At the PBEsol+U+V level, SrLaFeMoO6 (No. 11) (element: Mo) shows a mean U by linear response of 4.59 eV, a mean V to the ligands by linear response of 1.09 eV and a d share of the valence-band top by PBEsol+U+V of 49 %.
Experiment gives MnFeB2 (alloy, Pnma) a saturation moment per atom of 0.6816 μB (magnetometry). According to DFT (PBEsol), MnFeB2 (No. 31) has a largest atomic moment of 1.61 μB, a magnetisation of 1.13 T, a size of the spin polarisation at Fermi level of 52 % and a lead of parallel spins over the best other order of 61 meV per magnetic atom.
According to DFT (r2SCAN), Ti3N (No. 182) has a bulk modulus of 169 GPa.
According to DFT (r2SCAN), Ag2OF (P2/m) has a states at Fermi level of 0.08 per eV per atom.
At the DFT (r2SCAN) level, Os3TaO8 (Immm) shows a volume of 11.0 Å³ per atom.
At the r²SCAN+U level, Cu2Co3O4 (No. 3) shows a volume of 12.0 Å³ per atom.
According to r²SCAN+rVV10, BiSb2Se5 (No. 12) has an energy of formation of -0.27 eV per atom.
At the r²SCAN+U level, inverse trirutile V2WO6 shows a bulk modulus of 226 GPa.
According to DFT (r2SCAN), the (40-1) face of Ag4TeO5 (No. 15) (remark: may be polar) has a surface energy of 0.73 J/m².
According to DFT (r2SCAN), Li4O(O2) (No. 70) has an energy of formation of -1.67 eV per atom.
According to hybrid DFT (HSE06), tetragonal perovskite SrZrO3 has a computed least direct gap of 5.29 eV.
According to DFT (r2SCAN), LiMgSc3V2N6 (No. 160) has a net moment of 0.01 μB per atom.